1. AgCuO6P2 (#15): DFT-r2SCAN r2SCAN band gap before spin-orbit correction 1.90 eV
2. La2Se4Sr (#63): DFT-r2SCAN r2SCAN band gap before spin-orbit correction 1.66 eV
3. Cs3NaAg2Bi2 (Pm): DFT-r2SCAN r2SCAN band gap before spin-orbit correction 1.09 eV
4. Cs2RbAcCl6 (C2/m): DFT-r2SCAN r2SCAN band gap before spin-orbit correction 5.78 eV
5. InAsO3 (R3m): DFT-r2SCAN r2SCAN band gap before spin-orbit correction 3.40 eV
6. ordered In0.5Ga1.5O3 (#2): DFT-r2SCAN r2SCAN band gap before spin-orbit correction 2.64 eV; vs experimental value: In0.5Ga1.5O3 (alloy, monoclinic beta-Ga2O3 type (dominant), C2/m): band gap 4.55 eV (film)
7. NaYMgCl6 (P-31c): DFT-r2SCAN r2SCAN band gap before spin-orbit correction 5.47 eV
8. AlO6SbSn (#163): DFT-r2SCAN r2SCAN band gap before spin-orbit correction 2.51 eV
9. AlIrLiNb (#216): DFT-r2SCAN r2SCAN band gap before spin-orbit correction 0.28 eV
10. SbAsF8 (P21/m): DFT-r2SCAN r2SCAN band gap before spin-orbit correction 4.51 eV
11. C4H6N8O8 (P21): DFT-r2SCAN r2SCAN band gap before spin-orbit correction 4.05 eV
12. C11H18N4O2S2 (P-1): DFT-r2SCAN r2SCAN band gap before spin-orbit correction 2.68 eV
13. Cu2O3Ra2 (#12): DFT-r2SCAN r2SCAN band gap before spin-orbit correction 1.80 eV
14. H2O5S (#61): DFT-r2SCAN r2SCAN band gap before spin-orbit correction 5.51 eV
15. H4Na2O4Zn (#14): DFT-r2SCAN r2SCAN band gap before spin-orbit correction 3.95 eV
16. As2GeLi2 (#14): DFT-r2SCAN r2SCAN band gap before spin-orbit correction 0.98 eV
17. Ag2Br3Li (#9): DFT-r2SCAN r2SCAN band gap before spin-orbit correction 2.36 eV
18. CsKPdF6 (P3m1): DFT-r2SCAN r2SCAN band gap before spin-orbit correction 2.78 eV
19. BaSnTe2 (#14): DFT-r2SCAN r2SCAN band gap before spin-orbit correction 1.64 eV
20. Br8Mg3Pb (#166): DFT-r2SCAN r2SCAN band gap before spin-orbit correction 3.81 eV
21. CdO6P2Rb2 (#166): DFT-r2SCAN r2SCAN band gap before spin-orbit correction 4.06 eV
22. Al3FO6Sr2 (#2): DFT-r2SCAN r2SCAN band gap before spin-orbit correction 5.15 eV
23. Ca2MgMoN4 (#31): DFT-r2SCAN r2SCAN band gap before spin-orbit correction 2.84 eV
24. C8H8N8O7 (#2): DFT-r2SCAN r2SCAN band gap before spin-orbit correction 2.28 eV